Ruddlesden-Popper SnBa2O4 (-1.6% biaxial strain in the (001) plane) was studied in DD-RSH-CAM, where its theoretical smallest direct gap equals 6.207 eV.
Within DD-RSH-CAM+SOC, Ag2O3 (Fdd2) is found to have a theoretical smallest direct gap of 2.469 eV.
Within optB88-vdW, MgTiSiO5 (Cc) is found to have a theoretical smallest direct gap of 3.043 eV.
Within HSE06, Mg2Pb2SSe3 (P3m1) is found to have a theoretical smallest direct gap of 2.232 eV.
Cd3PClI2 (Pm) was studied in EV93, where its theoretical smallest direct gap equals 1.662 eV.
Hf3SeS5 (R3) was studied in HSE06+D3(BJ), where its theoretical smallest direct gap equals 2.220 eV and its hole mass (harmonic mean over directions) equals 0.573 m_e. When Hf3SeS5 (alloy, P-3m1) is measured, the band gap is 1.73 eV (300 K, optical absorption edge).
Al3InPAsSb2 (Amm2) was studied in HSE06, where its theoretical smallest direct gap equals 1.139 eV and its hole mass (harmonic mean over directions) equals 0.213 m_e.
Bi2Te3 (P21/m) was studied in HSE06, where its theoretical smallest direct gap equals 1.457 eV. When Bi2Te3 (R-3m) is measured, the smallest direct gap is 0.18 eV.